{"compound": "NbNS", "space_group": "R-3m", "method": "HSE", "theoretical E_g [eV]": 1.0}
{"compound": "Al4SiO8", "space_group": "F-43m, #216", "method": "r²SCAN", "bulk modulus [GPa]": 172, "measured": "Al4SiO8 (mullite, Pbam): bulk modulus 167.5 GPa (single crystal, 298 K, derived from single-crystal elastic constants, resonant ultrasound spectroscopy)"}
{"compound": "sodium nickelate", "space_group": "C2/m, #12", "method": "r2SCAN+U", "remark": "the magnetic order is undecided", "maximum atomic magnetic moment μ_max [Bohr magnetons]": 0.98, "magnetisation μ_0M [T]": 0.10, "energy of the lowest non-ferromagnetic order relative to the ferromagnetic state [meV per magnetic atom]": -38, "measured": "NaNiO2 (monoclinic Jahn-Teller distorted layered structure, C2/m): ordered moment 1 μB (powder, for Ni, neutron diffraction)"}
{"compound": "CuScS2", "space_group": "Pnma, #62", "method": "r2SCANh, of the electrons alone, at long wavelengths", "birefringence Δn": 0.168, "refractive index": 2.798}
{"compound": "MgGe(BO3)2", "space_group": "R-3, #148", "method": "r²SCAN", "ΔE_f [eV atom⁻¹]": -2.5}
{"compound": "Hf5CuSn3", "space_group": "P63/mcm, #193", "method": "r²SCAN", "cell volume per atom [Å³/atom]": 20}
{"compound": "chalcopyrite silver aluminium telluride(101) slab", "method": "r2SCAN+rVV10", "E_surf [J/m²]": 0.5}
{"compound": "ZnAl4ON4", "space_group": "R3m, #160", "system": "temperature: 300, grain: 20", "method": "Boltzmann equation in r2SCAN", "direction-averaged lattice contribution to the thermal conductivity at 300 K from Boltzmann transport theory at the r2SCAN level [W m⁻¹ K⁻¹]": 57.78, "minimum over directions of the lattice thermal conductivity κ_l at 300 K from r2SCAN Boltzmann transport [W m⁻¹ K⁻¹]": 23.98, "lattice thermal conductivity anisotropy ratio κ_max/κ_min at 300 K (BTE, r2SCAN)": 3.11, "average relative linewidth ⟨Γ/ω⟩ at 300 K from the r2SCAN phonon Boltzmann equation [%]": 0.40, "proportion of κ_L due to wave-like phonon tunnelling at 300 K (Boltzmann equation, r2SCAN) [%]": 1.00, "r2SCAN lattice thermal conductivity at 300 K for a grain size of 20 nm [W m⁻¹ K⁻¹]": 16.0}